Pd2SiGe in P21, (001) surface, 16.1 Å film
functional: r2SCAN meta-GGA
calculated band gap: 0.0 eV

Li₂CoAlO₄ in C2/m, no. 12
functional: DFT (PBEsol)
remark: doubtful
calculated band gap: 1.1 eV

LaMnRuSi₂ in I4̄m2, no. 119, (100)-oriented surface, 8.1 Å film
functional: WC
calculated band gap: 0.0 eV

Ru4Rh2CoNiAl8 in Cmmm
functional: DFT (PBEsol)
calculated band gap: 0.0 eV

NiIrSi₂ in Pmn2₁, no. 31
functional: DFT (PBEsol)
calculated band gap: 0.0 eV

zinc-blende SiGe, (110)-oriented surface, 7.9 Å film, hydrogen-capped
functional: PBE0@PBE
calculated band gap: 2.6 eV
experiment: Si0.5Ge0.5 (alloy, amorphous): optical gap = 1.43 eV (film, hydrogenated a-Si,Ge:H, about 50 at.% Ge, magnetron sputtered, Tauc plot)

Al₄BP₅ in Cm, no. 8
functional: vdW-DF-C09
calculated band gap: 1.1 eV

In₃Se₂S in Cm, no. 8, nanosheet, 2 layers
functional: PBE0@PBE
calculated band gap: 2.4 eV

SnSSe in P63mc, sheet, 1 layer
functional: PBEsol+D3
calculated band gap: 0.9 eV
experiment: SnSSe (alloy, P-3m1): band gap = 1.59 eV (nanostructure, diffuse reflectance)

LaYGeI₂ in R3m, no. 160, nanosheet, 1 layer
functional: PBE+D3(BJ)
calculated band gap: 0.3 eV

tetragonal HfO₂, (100)-oriented surface, 7.1 Å film
functional: DFT (PBE)
calculated band gap: 3.9 eV
experiment: bulk HfO2 (phase not stated): band gap = 6.0 eV

NaLiH₂ in P4/mmm, no. 123
functional: HSE06 hybrid DFT
calculated band gap: 4.8 eV

WSSe in P3̄m1, no. 164, nanosheet, 3 layers
functional: HSE06@PBE
calculated band gap: 1.4 eV
experiment: WSSe (P3m1): optical gap = 1.89 eV (film, 1 layer, 4 K, reflectance contrast and photoluminescence)

Al2AsSb in Pmn21
functional: DFT (PBE)
calculated band gap: 0.9 eV

HfTiN₂ in Pmmn, no. 59, (010)-oriented surface, 4.4 Å film
functional: rev-vdW-DF2
calculated band gap: 0.0 eV

NbSe₂Br₂ in P1̄, no. 2, nanosheet, 1 layer
functional: HSE06 hybrid DFT
calculated band gap: 2.0 eV

Ga4PN2As in Pmm2
functional: r2SCAN meta-GGA
calculated band gap: 0.0 eV

BN in Fmm2, no. 42
functional: rev-vdW-DF2
calculated band gap: 3.4 eV
experiment: BN (hexagonal (hBN), P63/mmc): optical gap = 5.9 eV (electron energy loss spectroscopy)

AgAl4 in R-3m, (10-11) surface, 10.0 Å film
functional: vdW-DF2
calculated band gap: 0.0 eV

SnSi₃Ge₄ in P4̄3m, no. 215
functional: HSE06 hybrid DFT
calculated band gap: 0.8 eV

LaYO₃ in P3m1, no. 156, (112̄0)-oriented surface, 7.6 Å film
functional: HSE06@PBE
calculated band gap: 4.3 eV

2H epsilon-GaSe, nanosheet, 4 layers
functional: HSE06@PBE
calculated band gap: 1.8 eV
experiment: GaSe (monolayer, P-6m2): band gap = 3.5 eV (monolayer, film, scanning tunnelling spectroscopy)

LiAgTa₂O₆ in R32, no. 155
functional: DFT (PBEsol)
calculated band gap: 1.9 eV

CsRbPdHgI₆ in I4̄m2, no. 119
functional: HSE06 hybrid DFT
calculated band gap: 1.6 eV